Computed values

| compound | symmetry | system | functional | remark | result | experimental value |
|---|---|---|---|---|---|---|
| BeAl2TiO6 | P-1 | - | DFT (r2SCAN) | - | formation energy per atom -3.23 eV atom⁻¹ | - |
| Ba4S3Cl2 | R-3m | - | G0W0 with the Bethe-Salpeter equation (from r²SCAN) | - | lowest zero-momentum exciton energy EX (G0W0/BSE) 4.01 eV; calculated excitonic binding energy entering the optical bandgap 0.57 eV | - |
| NpNiLa2O6 | P21/c, no. 14 | - | DFT (r2SCAN) | - | maximum local magnetic moment 2.55 μ_B; spontaneous magnetization 0.00 T; lowest energy among non-FM spin configurations, referenced to FM -2 meV per magnetic atom | - |
| Ta2HgO6 | P42/mnm, no. 136 | - | hybrid DFT (HSE06) | - | calculated minimum direct band gap 3.99 eV | - |
| NiWO4 | P2/c | - | r²SCAN+U | - | maximum local magnetic moment 1.70 μ_B; spontaneous magnetization 0.00 T; lowest energy among non-FM spin configurations, referenced to FM -8 meV per magnetic atom | ordered moment 2.25 μB (for Ni, by neutron diffraction, on a single crystal) |
| Fe2CeAsN | Cmcm, no. 63 | - | DFT (r2SCAN) | - | net magnetic moment μ 0.07 μ_B/atom | - |
| ThCmO2(BO3) | Cm, no. 8 | - | DFT (r2SCAN) | - | formation energy per atom -3.44 eV atom⁻¹ | - |
| Cu2PdCl4 | Cmce | - | hybrid DFT (HSE06) | - | mean atomic volume 20.4 A^3/atom | - |
| CdI2-type MgI2 | P-3m1 | - | HSE06+D3 | - | calculated band gap 4.41 eV | - |
| titanium orthosilicate (TiSiO4) | I-4, no. 82 | - | DFT (r2SCAN) | - | net magnetic moment μ 0.00 μ_B/atom | - |
| NaIrPtP2 | P3121 | - | DFT (PBE) | - | net magnetic moment μ 0.00 μ_B/atom | - |
| CdTl2BrCl3 | Ama2, no. 40 | - | DFT (PBE) | - | mean atomic volume 35.7 A^3/atom | - |
| Au2KRb | I41/amd, no. 141 | - | DFT (PBE) | - | net magnetic moment μ 0.00 μ_B/atom | - |
| Be3Sc3Ge2Si | P-6m2, no. 187 | - | DFT (r2SCAN) | - | net magnetic moment μ 0.00 μ_B/atom | - |
| TbKO2 | R-3m, no. 166 | - | hybrid DFT (HSE06) | 4f levels left out | calculated minimum direct band gap 5.69 eV | - |
| GdLaF6 | P-6m2, no. 187 | - | DFT (r2SCAN) | the magnetic order is undecided | net magnetic moment μ 0.88 μ_B/atom | - |
| BeCs2B2O5 | Imm2, no. 44 | - | r²SCAN+rVV10 | - | formation energy per atom -2.43 eV atom⁻¹ | - |
| CrRuF7 | P21/m | - | r²SCAN+U | - | formation energy per atom -2.36 eV atom⁻¹ | - |
| half-Heusler HfRhAs | F-43m | - | DFT (PBE) | - | net magnetic moment μ 0.00 μ_B/atom | - |
| CrVP | P4/nmm, no. 129 | no spin | DFT (PBE) | - | mass density 6.07 g cm⁻³; cohesive energy Ec 4.95 eV atom⁻¹; DOS(EF) 1.04 per eV per atom | - |
| Ta3FeH8 | Pm-3m | - | DFT (r2SCAN) | - | net magnetic moment μ 0.14 μ_B/atom | - |
| WTaU2N6 | C2/m, no. 12 | - | DFT (r2SCAN) | - | mass density 12.97 g cm⁻³; cohesive energy Ec 6.84 eV atom⁻¹; DOS(EF) 0.29 per eV per atom | - |
| Al3Ni5 | R-3m, no. 166 | - | DFT (r2SCAN) | - | K0 188 GPa | - |
| tetragonal silicon disulfide | I-42d, no. 122 | - | r²SCANh | - | net magnetic moment μ 0.00 μ_B/atom | - |